[hybrid DFT (HSE06)] Au₂Zr (space group #139): unit-cell parameter a = 3.555 Å, lattice parameter c = 8.846 Å; vs expt.: a = 3.53 Å (MoSi2 type)
[DFT (PBE)] seligmannite (AsCuPbS₃): unit-cell parameter a = 7.693 Å, b = 8.211 Å, lattice parameter c = 9.075 Å; vs expt.: a = 7.634, b = 8.076, c = 8.737 Å (diffraction, on the paper's own axes)
[rVV10] calcium dialuminate (CaAl₄O₇) (space group #15): unit-cell parameter a = 12.906 Å, b = 8.952 Å, lattice parameter c = 5.503 Å, β = 105.66 °; vs expt.: a = 12.894, b = 8.89, c = 5.449 Å (powder, X-ray diffraction, on the paper's own axes)
[DFT-LDA] A15 trichromium silicide: isotropic modulus of rigidity = 172 GPa, E (polycrystalline average) = 428 GPa, ν_iso = 0.248, elastic constant C11 = 542 GPa, elastic constant C12 = 154 GPa, elastic constant C13 = 154 GPa; vs expt.: shear modulus = 137 GPa, Young's modulus = 342 GPa (single crystal, Voigt-Reuss mean of ultrasonic elastic constants), Poisson's ratio = 0.286, C11 = 415.5 GPa (single crystal, ultrasonic wave speeds), C12 = 98.7 GPa
[optB86b-vdW] TbMnO3 (space group Pnma): formation enthalpy = -2.86 eV per atom
[DFT (r2SCAN)] thallium(I) oxide (Tl₂O) (space group #166): formation enthalpy = -0.67 eV per atom; vs expt.: formation enthalpy = -178.7 kJ/mol (298 K)
[BEEF-vdW] orthorhombic Ag2SO4 (space group Fddd): theoretical lowest direct bandgap = 1.65 eV
[rev-vdW-DF2] B2 thallium(I) bromide: unit-cell parameter a = 3.974 Å; vs expt.: a = 3.986 Å (298 K)
[DFT (r2SCAN)] CaSnSiO5 (space group C2/c): volume = 12.2 Å³/atom; vs expt.: volume = 12.13 Å³/atom (300 K, diffraction)
[rev-vdW-DF2] rock-salt strontium telluride (space group #225): isotropic modulus of rigidity = 22.1 GPa, E (polycrystalline average) = 54.8 GPa, ν_iso = 0.239, elastic constant C11 = 86.1 GPa, elastic constant C12 = 9.4 GPa, elastic constant C13 = 9.4 GPa
[BEEF-vdW] nickel(II) oxide (NiO) (space group #225): formation enthalpy = -0.68 eV per atom; vs expt.: formation enthalpy = -58.4 kcal/mol, or -1.27 eV/atom (NaCl type, 298 K)
[DFT (r2SCAN)] indium(I) bromide (InBr) (space group #63): static dielectric constant = 54.7; vs expt.: static permittivity = 34.7
[rVV10] I₄STl₆ (space group #128): formation enthalpy = -0.58 eV per atom; vs expt.: formation enthalpy = -595 kJ/mol (at 298 K, by electromotive force measurements)
[r2SCAN+rVV10 with independent particles and HSE06's gap, where absorption reaches 1 per μm] CsSmGeSe4 (space group P212121), on the r2SCAN+rVV10 structure (remark: by direct transitions alone, 0.18 eV above the indirect gap; 4f levels left out): theoretical optical (excitonic) gap = 2.75 eV; vs expt.: band gap = 2.2 eV (orthorhombic)
[optB88-vdW] cesium silver bismuth bromide (Cs₂AgBiBr₆) (space group #225): formation enthalpy = -1.19 eV per atom
[G0W0@r2SCAN] Ba₃GeS₅ (space group #62), structure relaxed with r2SCAN+rVV10: theoretical lowest direct bandgap = 3.91 eV; vs expt.: band gap = 3.0 eV (orthorhombic, single crystal)
[r2SCAN+D4] CoSb2O6 (space group P42/mnm) (remark: in its own antiferromagnetic order): magnetization M = 0.00 μB per atom
[DFT (r2SCAN)] Si₂Th₃ (space group #127): cohesive energy = 6.11 eV per atom
[optB88-vdW] gamma-titanium aluminide (space group #123): site-resolved spin magnetic moment of Ti = 0.00 μB
[DFT (r2SCAN)] skutterudite rhodium triarsenide: unit-cell parameter a = 8.499 Å; vs expt.: a = 8.443 Å
[MS2] garnet-type Al₂Co₃O₁₂Si₃: elastic constant C33 = 313 GPa, elastic constant C44 = 91.5 GPa, elastic constant C66 = 91.5 GPa
[mBJ] Ba₂InTe₅Y (space group #36), structure relaxed with r2SCAN+rVV10: theoretical E_gap = 1.21 eV; vs expt.: band gap = 1.36 eV (powder, diffuse reflectance)
[HSEsol] RbCaF3 (space group Pm-3m): formation enthalpy = -3.60 eV per atom
[SCAN] Cr2O3 (space group R-3c): isotropic modulus of rigidity = 124 GPa, E (polycrystalline average) = 317 GPa, ν_iso = 0.279, elastic constant C11 = 379 GPa, elastic constant C12 = 152 GPa, elastic constant C13 = 181 GPa; vs expt.: shear modulus = 129 GPa, Young's modulus = 283 GPa (bulk oxide), Poisson's ratio = 0.266 (isotropic average of measured elastic constants), C11 = 374 GPa (eskolaite, 298 K), C12 = 148 GPa (eskolaite, 298 K), C13 = 175 GPa (eskolaite, 298 K)